Simulation summary

## cubic FeV2O4
AM05 results
Fe spin magnetic moment ms: 2.99 Bohr magnetons
V spin magnetic moment ms: 1.38 Bohr magnetons
measured: ordered moment = 0.85 μB (spinel, for V)

## Heusler Fe2VSn
DFT (r2SCAN) results
Fe spin magnetic moment ms: 2.21 Bohr magnetons
V spin magnetic moment ms: 0.00 Bohr magnetons